Simulation summary

When GaSe (P63/mmc) is measured, the smallest direct gap is 1.97 eV (powder, diffuse reflectance).
Task: estimate the DFT (LDA) result for 2H β-gallium selenide.
Answer: theoretical minimum direct band gap 0.598 eV

Task: estimate the DFT (LDA) result for the (11-20) surface of Zn2SSe in P3m1 (9.6 Å film).
Answer: E_vac − E_CBM 3.84 eV

Task: estimate the DFT-r2SCAN result for As_Si in Ta2Si (ditantalum silicide) in I4/mcm (sublattice concentration 1/8).
Answer: lattice constant a 6.163 Å, c-axis length 5.082 Å, doped-site bond distance d_avg, averaged over the 10 nearest neighbours 2.644 Å and volume change per atom 0.488 %

Task: estimate the DFT (LDA) result for the (001) surface of rock-salt ScN in Fm-3m (6.8 Å film).
Answer: electron work function 3.76 eV

Task: estimate the BLYP result for a (110)-oriented surface of germanium-IV (9.8 Å slab, dangling bonds saturated with H).
Answer: density of states within about 0.2 eV of the Fermi energy 0.019 states/eV per atom

Task: estimate the DFT-PBEsol result for the (11-20) surface of CoNi in R-3m (7.3 Å film).
Answer: electron work function 4.50 eV

Task: estimate the DFT-PBEsol result for V_Co^{0} in Ni5CoFeMn in P4/mmm (32 atoms/cell).
Answer: density of states within about 0.4 eV of the Fermi energy 0.951 states/eV per atom, spin polarization ratio near the Fermi energy -17.58 %, total spin magnetic moment of the cell 40.08 Bohr magnetons and largest atomic spin magnetic moment 3.066 Bohr magnetons

Q: What does DFT-PBEsol give for the (10-10) surface of ZrVC2 in R-3m (4.5 Å film)?
A: The electron work function is 3.82 eV.

Task: estimate the DFT (LDA) result for AlIn3N4 in P3m1.
Answer: theoretical energy band gap 0.33 eV

Task: estimate the Stillinger-Weber (force field) result for Zn3STe2 in Cm.
Answer: lowest zone-center optical phonon frequency (negative if imaginary) 75.98 cm^-1

In the lab, bulk ZnSe (wurtzite, P63mc) shows a band gap of 2.8 eV (300 K, direct).
Q: What does DFT-PBEsol give for a (10-10)-oriented surface of wurtzite zinc selenide in P63mc (t_film = 7.0 Å)?
A: The theoretical minimum direct band gap is 1.824 eV.

Q: What does DFT-PBEsol give for a (010)-oriented surface of PbIn in C2/m (t_film = 6.9 Å)?
A: The electron work function is 3.90 eV.

Task: estimate the PET-OMat-S (machine-learned potential) result for Sn2Au2CuAg in Immm.
Answer: G_H 23.10 GPa and aggregate Young's modulus Y (VRH) 63.40 GPa

Q: What does DFT-r2SCAN give for a (110)-oriented surface of Cu2Co in I4/mmm (t_film = 6.9 Å) (remark: doubtful: it includes the strain energy of another functional's geometry)?
A: The surface energy γ is 1.93 J m-2.

Q: What does DFT-r2SCAN give for a (11-20) film of MnSb (manganese antimonide) (thickness ~8 Å, Ti replacing the outermost Mn atoms)?
A: The density of states within about 0.2 eV of the Fermi energy is 0.564 states/eV per atom, the spin polarization ratio near the Fermi energy is 54.93 % and the largest atomic spin magnetic moment is 3.433 Bohr magnetons.

Task: estimate the PBE0 result for Al2GaScN4 in P3m1.
Answer: theoretical width of the largest electronic gap close to E_F 4.994 eV and theoretical HOMO-LUMO energy gap ΔE_HL 4.994 eV